DFT results

B2 CdAg, external pressure of 6 GPa
functional: GGA-PBEsol
volume: 17.1 A^3/atom
experiment: CdAg (Pm-3m) at ambient pressure: volume 18.46 Å³/atom (diffraction)

palladium, +0.75% biaxial strain parallel to (001)
functional: r²SCAN
volume: 14.9 A^3/atom
experiment: unstrained Pd (Fm-3m): volume 14.71 Å³/atom (diffraction)

CaCdC2O6 [R-3]
functional: PBE+D3
volume: 12.1 A^3/atom

LaIr2 [Fd-3m]
functional: GGA-PBEsol
volume: 18.6 A^3/atom
experiment: volume 18.92 Å³/atom (diffraction)

cubic Laves phase Al2Lu
functional: PET-OMat-S (machine-learned potential)
volume: 19.4 A^3/atom

B2 PtSc [Pm-3m]
functional: r²SCAN
volume: 17.7 A^3/atom
experiment: volume 17.45 Å³/atom (diffraction)

fcc La [Fm-3m], +2% biaxial strain in the (001) plane
functional: GGA-PBE
volume: 37.6 A^3/atom
experiment: unstrained La (Fm-3m): volume 37.13 Å³/atom (diffraction)

MoVN2 [P-6m2]
functional: optB86b-vdW
volume: 9.3 A^3/atom

cubic potassium antimonide
functional: r²SCAN
volume: 37.8 A^3/atom
experiment: volume 38.29 Å³/atom (diffraction)

rutile rhodium dioxide, external pressure of 3 GPa
functional: MACE-MPA-0 (machine-learned potential)
volume: 10.8 A^3/atom

rhombohedral VTa2B6 [R-3m]
functional: GGA-PBEsol
volume: 8.7 A^3/atom

CsCl-type OsHf
functional: GGA-PBEsol
volume: 16.8 A^3/atom
experiment: volume 16.99 Å³/atom (diffraction)

rock-salt hafnium nitride [Fm-3m], -2.4% biaxial strain parallel to (110)
functional: GGA-PBE
volume: 11.2 A^3/atom
experiment: unstrained HfN (Fm-3m): volume 11.53 Å³/atom (diffraction)

hexagonal ordered Ta0.5Nb0.5C [P-6m2]
functional: r2SCAN+SOC
volume: 13.1 A^3/atom

rhombohedral KO3Br [R3m]
functional: DFT-LDA
volume: 15.2 A^3/atom
experiment: volume 16.95 Å³/atom (diffraction)

orthorhombic indium [Cmce]
functional: WC
volume: 28.7 A^3/atom
experiment: In (I4/mmm): volume 25.49 Å³/atom (diffraction)

zinc oxide, external pressure of 8 GPa
functional: DFT-LDA
volume: 10.7 A^3/atom
experiment: ZnO (P63mc) at ambient pressure: volume 11.80 Å³/atom (diffraction)

zinc telluride
functional: PET-OMat-S (machine-learned potential)
volume: 29.5 A^3/atom
experiment: volume 28.22 Å³/atom (diffraction)

rock-salt calcium telluride [Fm-3m]
functional: GGA-PBEsol
volume: 31.1 A^3/atom
experiment: volume 31.93 Å³/atom (diffraction)

Zn2SSe [P3m1]
functional: GGA-PBEsol
volume: 20.8 A^3/atom

cubic SnCo [Pm-3m]
functional: DFT-LDA
volume: 14.5 A^3/atom

α-titanium [P63/mmc]
functional: GGA-PBEsol
volume: 16.7 A^3/atom
experiment: volume 17.66 Å³/atom (diffraction)

chalcopyrite ZnSnAs2 [I-42d]
functional: PET-OMAD-S (machine-learned potential)
volume: 25.1 A^3/atom
experiment: volume 25.04 Å³/atom (diffraction)

C15 V2Ta [Fd-3m], external pressure of 4 GPa
functional: GGA-PBEsol
volume: 14.3 A^3/atom
experiment: V2Ta (Fd-3m) at ambient pressure: volume 15.29 Å³/atom (diffraction)

aluminum arsenide, uniaxial strain ε = -0.5% along [001]
functional: GFN1-xTB (tight binding)
volume: 21.7 A^3/atom
experiment: unstrained AlAs (F-43m): volume 22.67 Å³/atom (diffraction)

orthorhombic tungsten monoboride
functional: r²SCAN
volume: 10.3 A^3/atom
experiment: WB (I41/amd): volume 10.27 Å³/atom (diffraction)

Sr2ZnN2 [I4/mmm], +1.5% biaxial strain in the (001) plane
functional: PET-MAD-S 1.6 (machine-learned potential)
volume: 19.4 A^3/atom
experiment: unstrained Sr2ZnN2 (I4/mmm): volume 19.24 Å³/atom (diffraction)

Ir2P [Fm-3m]
functional: r²SCAN
volume: 14.2 A^3/atom
experiment: volume 14.19 Å³/atom (diffraction)

hexagonal AuLaGe [P63mc]
functional: vdW-DF-C09
volume: 23.1 A^3/atom
experiment: volume 23.45 Å³/atom (diffraction)

B1 zinc selenide
functional: PET-OMat-S (machine-learned potential)
volume: 19.5 A^3/atom
experiment: ZnSe (F-43m): volume 22.55 Å³/atom (diffraction)

hexagonal RhNb [P63/mmc]
functional: r²SCAN
volume: 17.8 A^3/atom
experiment: RhNb (P4/mmm): volume 15.38 Å³/atom (diffraction)

cubic CuY [Pm-3m]
functional: DFT-LDA
volume: 19.2 A^3/atom